LaPdPb2Si (space group I4mm, no. 107)
functional: PET-MAD-S 1.6 (machine-learned potential)
remark: without LO-TO splitting
ω_max(Γ): 348 cm-1

K2ThCu2S4 (space group C2/m), at 4.5 GPa
functional: HISS
remark: without LO-TO splitting
ω_max(Γ): 338 cm-1

IrRhZnAl (space group F-43m, no. 216)
functional: DFT-r2SCAN
remark: without LO-TO splitting
ω_max(Γ): 312 cm-1

SrPb2SnO (space group P4/mmm, no. 123)
functional: MACE-MPA-0 (machine-learned potential)
remark: without LO-TO splitting
ω_max(Γ): 305 cm-1

YZrTi2P2 (space group I4mm, no. 107), fixed ScZrTi2P2 cell
functional: DFT-PBEsol
remark: without LO-TO splitting
ω_max(Γ): 379 cm-1

rhombohedral BTO (space group R3m, no. 160), at 15 gigapascals
functional: PET-OMAD-S (machine-learned potential)
remark: without LO-TO splitting
ω_max(Γ): 513 cm-1
expt.: BaTiO3 (R3m) at ambient pressure: highest zone-centre phonon 522 cm⁻¹ (single crystal, Raman scattering)

TaCoNiCu (space group Pmmm, no. 47), fixed TaRuNiCu cell
functional: DFT-PBEsol
remark: without LO-TO splitting
ω_max(Γ): 207 cm-1

BaZrN2O8 (space group P-3m1)
functional: SevenNet-l3i5 (machine-learned potential)
remark: without LO-TO splitting
ω_max(Γ): 1178 cm-1

CaLaIrIn (space group Amm2)
functional: PET-MAD-S 1.6 (machine-learned potential)
remark: without LO-TO splitting
ω_max(Γ): 174 cm-1

GeSb2Te4 (GST124) (space group R3m, no. 160), (0001) in-plane biaxial strain of +2%
functional: DFT (LDA)
remark: without LO-TO splitting
ω_max(Γ): 176 cm-1
expt.: GeSb2Te4 (alloy, R-3m): highest zone-centre phonon 172.5 cm⁻¹ (film, Raman scattering at 633 nm)

NbGa (space group Cmcm), -1% biaxial strain in the (010) plane
functional: SevenNet-0 (machine-learned potential)
remark: without LO-TO splitting
ω_max(Γ): 278 cm-1

Pb4SnSTe4 (space group R-3m, no. 166), (10-10) in-plane biaxial strain of +1%
functional: PET-OMAD-S (machine-learned potential)
remark: without LO-TO splitting
ω_max(Γ): 181 cm-1

NiCuAl (space group Imma, no. 74)
functional: DFT-HSE06
remark: without LO-TO splitting
ω_max(Γ): 547 cm-1

Be3HgTe4 (space group P-43m, no. 215)
functional: DFT-r2SCAN
remark: without LO-TO splitting
ω_max(Γ): 466 cm-1

tetragonal CHN, at 6 gigapascals
functional: rVV10
remark: without LO-TO splitting
ω_max(Γ): 3087 cm-1

ordered Hf0.5Ti1.5MoPt (space group I4mm, no. 107)
functional: DFT-HSE06
remark: without LO-TO splitting
ω_max(Γ): 306 cm-1

LaSrSb2As2 (space group Amm2, no. 38)
functional: MACE-MPA-0 (machine-learned potential)
remark: without LO-TO splitting
ω_max(Γ): 135 cm-1

ordered AlTlS0.5Se1.5 (space group P3m1, no. 156), (0001) in-plane biaxial strain of -1%
functional: DFT-PBEsol
remark: without LO-TO splitting
ω_max(Γ): 391 cm-1

HfSiC2 (space group Pmc21), -1.2% biaxial strain in the (001) plane
functional: DFT-PBEsol
remark: without LO-TO splitting
ω_max(Γ): 861 cm-1

C49 HfSi2 (space group Cmcm)
functional: DFT-PBEsol
remark: without LO-TO splitting
ω_max(Γ): 446 cm-1

GeO (germanium monoxide) (space group Imm2, no. 44), at 4 gigapascals
functional: r2SCAN+rVV10
remark: without LO-TO splitting
ω_max(Γ): 598 cm-1

ordered Mg0.4Zn0.6O (space group I4/mmm, no. 139), (001) in-plane biaxial strain of +1%
functional: DFT-PBEsol
remark: without LO-TO splitting
ω_max(Γ): 595 cm-1

4H-zinc sulphide (space group P6_3mc, no. 186), +4.5% shear deformation between [1-100] and [11-20]
functional: DFT-r2SCAN
remark: without LO-TO splitting
ω_max(Γ): 341 cm-1
expt.: unstrained ZnS (F-43m): highest zone-centre phonon 277 cm⁻¹ (Raman scattering at room temperature)

RbBC (space group P6_3/mmc, no. 194)
functional: DFT-PBEsol
remark: without LO-TO splitting
ω_max(Γ): 786 cm-1